Simulation summary

Within LDA, CsMnBr3 in #194 (remark: not the ground state) is found to have a largest local magnetic moment (spin contribution) of 4.253 μ_B. Measurements on CsMnBr3 (P63/mmc) find an ordered moment of 3.3 μB (for Mn, extrapolated to 0 K, by neutron scattering).
Ga15NiSb16 in #217 was studied in TM (remark: doubtful: the moment doesn't fit the electron count, so bands are partly filled on this k-mesh), where its largest local magnetic moment (spin contribution) equals 0.774 μ_B.
Within PBEsol, Cs2TlMnCl6(110) surface in #225 (7.5 Å thick film) is found to have a largest local magnetic moment (spin contribution) of 3.534 μ_B.
Within r²SCAN+rVV10, Ba2LaRuO6 in #2 (remark: not the ground state) is found to have a largest local magnetic moment (spin contribution) of 1.819 μ_B. As measured, it has an ordered moment of 1.96 μB (powder, for Ru, neutron diffraction).
Within r²SCAN+D3(BJ)-ATM, a neutral bromine vacancy in NbOBrI2 in #5 (30-atom simulation cell) (remark: doubtful: differences from other cells or methods may come from unequal k-meshes, smearings or other settings) is found to have a largest local magnetic moment (spin contribution) of 0.268 μ_B.
BaCuCoF6(100) surface in #5 (11.2 Å thick film) was studied in HSE06, where its largest local magnetic moment (spin contribution) equals 2.762 μ_B.
Within LDA, Sr6Hf6HO17 in #97 (remark: doubtful) is found to have a largest local magnetic moment (spin contribution) of 0.051 μ_B.
Within HISS, CsMnBiCl6(11-20) surface in #149 (3.4 Å thick film) is found to have a largest local magnetic moment (spin contribution) of 4.488 μ_B.
A niobium-on-silicon substitution (site 2 of 4) in SiO2 in #1 (25% Nb substitution) was studied in TASK (remark: doubtful: differences from other cells or methods may come from unequal k-meshes, smearings or other settings), where its largest local magnetic moment (spin contribution) equals 0.737 μ_B.
F substituting for O (next to 1 Nb) in Mg3Nb2O8 in C2/m (1 in 16) was studied in HSE06 (remark: doubtful: differences from other cells or methods may come from unequal k-meshes, smearings or other settings), where its largest local magnetic moment (spin contribution) equals 0.454 μ_B.
Fe2Nb2O7(110) surface in #12 (10.0 Å thick film) was studied in PBEsol+U, where its largest local magnetic moment (spin contribution) equals 3.707 μ_B.
A (001) film of RbTiSe2 (about 8 Å thick (on the ordered crystal's own axes)) was studied in LDA, where its largest local magnetic moment (spin contribution) equals 0.695 μ_B.
Within HSE06, Ni5O8 in #166 is found to have a largest local magnetic moment (spin contribution) of 1.779 μ_B.
Within HSEsol, a cobalt-on-chromium substitution (site 1 of 2) in HfNb2Cr2N5 in #160 (on 1 of 8 sublattice sites) is found to have a largest local magnetic moment (spin contribution) of 2.590 μ_B.
MoGaO4 in #109 was studied in r²SCAN+D3(BJ), where its largest local magnetic moment (spin contribution) equals 0.611 μ_B.
AmCl3(10-10) surface in #176 (12.7 Å thick film) was studied in PBEsol, where its largest local magnetic moment (spin contribution) equals 5.796 μ_B.
Within r²SCAN+rVV10, NaMn3O6(010) surface in #12 (12.6 Å thick film) is found to have a largest local magnetic moment (spin contribution) of 3.275 μ_B.
Within LDA, the (11-20) surface of Ta2NbVN4 in P-6m2 (7.2 Å film) is found to have a largest local magnetic moment (spin contribution) of 1.131 μ_B.
Within HSE06, MnZnF4 in P21/c (remark: not the ground state) is found to have a largest local magnetic moment (spin contribution) of 4.659 μ_B.
A sheet of NpSeO5 was studied in LDA+U, where its largest local magnetic moment (spin contribution) equals 1.109 μ_B.
Within HSE06, Y2MnSeS3 in #166 is found to have a largest local magnetic moment (spin contribution) of 4.468 μ_B.
PrNi2Ge2 in #139 was studied in SOGGA, where its largest local magnetic moment (spin contribution) equals 1.847 μ_B.
Within PBEsol+U, the (100) surface of FeAsO4 in Pmn21 (5.8 Å film) (remark: not the ground state) is found to have a largest local magnetic moment (spin contribution) of 4.143 μ_B.
Within r2SCAN, a lanthanum-on-strontium substitution (10-fold site) in Sr3SiO5 in #140 (on 1 of 12 sublattice sites) is found to have a largest local magnetic moment (spin contribution) of 0.229 μ_B.